## Li$_4$Mn$_3$Ti$_5$O$_{16}$ (space group Pm)
r2SCAN+U results
volume: 10.7 Å³/atom

## Y$_8$B$_{31}$C (space group Imm2), spin polarization neglected
r2SCAN results
calculated band gap: 0.00 eV

## TiTaTc$_2$(331) surface (space group Fm$\bar{3}$m)
r2SCAN results
work function: 4.19 eV

## cristobalite-like GeSe$_2$ (space group I$\bar{4}$2d), P in an interstitial position (P$_\text{i}$)
the study of a defect in DD-RSH-CAM (with r2SCAN+rVV10's lattice and size correction) results
defect's donor level by DD-RSH-CAM, below the conduction-band bottom: 1.68 eV
defect's acceptor level by DD-RSH-CAM, above the valence-band top: 1.32 eV
defect's deepest level by DD-RSH-CAM, from the nearer band edge: 1.32 eV

## Ag7CuMg16Al8Te32 (space group I-42m)
HSEsol results
net moment: 0.00 μB/atom

## Ta$_2$MoS$_6$ (space group Cm)
r2SCAN+rVV10 results
bulk modulus: 55 GPa

## Li$_4$Ag$_4$Au (space group I4/mmm)
r2SCAN results
volume: 15.6 Å³/atom

## Os5ZnGe4 (space group P4/mmm)
r2SCAN results
bulk modulus: 251 GPa

## FePt$_7$N$_{16}$ (space group R$\bar{3}$)
r2SCAN results
bulk modulus: 304 GPa

## AlGeTe (space group R$\bar{3}$m)
DD-r2SCANH with spin-orbit coupling results
calculated band gap: 1.35 eV

## IrZnIn(101) surface (space group Pnma), slab: large
RPBE results
adsorption energy of Cl by RPBE: -0.87 eV
adsorption energy of OH by RPBE: 0.00 eV
adsorption energy of Cl less that of OH by RPBE: -0.874 eV

## Er$_3$CuAu$_2$Al$_3$ (space group P$\bar{6}$2m)
r2SCAN results
shear modulus: 49 GPa
Young's modulus: 128 GPa

## LaAu7Al5 (space group Imm2)
r2SCAN results
mean energy of a set of vacancies: 0.42 eV

## AuBr (space group P42/ncm)
r2SCAN+rVV10 results
volume: 27.4 Å³/atom
measured: volume = 28.02 Å³/atom (diffraction)

## Al$_4$SnO$_7$ (space group Pmn2$_1$), Na replacing Sn (NaSn)
r2SCAN, against HSE06's band edges results
defect's acceptor level, above the valence-band top: 0.88 eV
defect's deepest level, from the nearer band edge: 0.88 eV

## cubic Pb$_2$LuTaO$_6$(110) surface
HSE06, as a correction to r2SCAN results
remark: about 0.7 eV less on a face of like energy; the crystal distorts in a learned potential
electron affinity by HSE06: 2.90 eV
ionisation energy by HSE06 at the most stable face: 6.38 eV

## Ni2Ga3Ge (space group R3m), (11-20) surface, no spin
r2SCAN results
surface energy: 1.27 J/m2

## C$_2$H$_4$O$_2$SeS (space group Pc)
r2SCAN+rVV10 results
density: 2.50 g/cm³
energy above competing phases: 319 meV/atom
cohesive energy: 3.95 eV/atom

## Sr$_{12}$Al$_{14}$O$_{33}$ (space group P1)
HSE06 results
calculated band gap: 4.03 eV

## V3GaC2 (space group P63/mmc), interstitial O
r2SCAN results
binding energy of one added O atom: 1.77 eV
volume that one added O atom takes up: 5.7 Å³
change of the cell's net moment with one O atom added: 0.00 μB

## LaMg$_2$ZnP$_3$ (space group P6$_3$/mmc)
r2SCAN results
energy of formation: -1.00 eV/atom

## ZnSiN$_2$(010) surface (space group Pmc2$_1$)
the study of adsorption in HSE06+D4 (starting from r2SCAN's structures) results
adsorption energy of CO by HSE06+D4: -0.60 eV

## Al2Si2O7 (space group C2/c)
r2SCAN results
density: 3.19 g/cm³
energy above competing phases: 8 meV/atom
cohesive energy: 6.44 eV/atom
measured: Al2Si2O7 (metakaolinite): density = 2.6 g/cm³ (298 K)

## Ta$_2$Nb$_3$ (space group Fmmm)
MS2 results
energy of formation: 0.00 eV/atom

## K$_2$CuSb (space group Cmcm)
r2SCAN+rVV10 results
volume: 31.8 Å³/atom

## Na3SnSb3 (space group Cm), (001) surface
r2SCAN results
adsorption energy of whole H2O in r2SCAN: -0.71 eV

## Ag$_2$CdSiS$_4$ (space group I$\bar{4}$2m)
r2SCAN+rVV10 results
density: 4.59 g/cm³
energy above competing phases: 15 meV/atom
cohesive energy: 3.63 eV/atom

## Y$_2$GaSi (space group P2$_1$/m)
r2SCAN+rVV10 results
volume: 22.6 Å³/atom

## Ag2GeTe2Se (space group Imm2), (112) surface
r2SCAN+rVV10 results
surface energy: 0.35 J/m2

## Fe$_6$GeSi (space group P4/mmm)
r2SCAN results
energy of formation: -0.11 eV/atom

## Pd$_3$Ge$_2$ (space group Cmcm)
r2SCAN results
energy of formation: -0.44 eV/atom

## Rb$_2$Ga$_2$B$_2$P$_4$O$_{16}$(OH)$_2$ (space group P1)
HSE06 results
calculated band gap: 7.00 eV